Calculated properties

* 2H-tantalum disulfide (space group P6₃/mmc, no. 194): PET-OMAD-S (machine-learned potential) (remark: doubtful: it includes the strain energy of another functional's geometry) formation enthalpy -1.12 eV atom⁻¹ [measured: formation enthalpy -354 kJ/mol (powder, Kubaschewski's thermochemical tables)]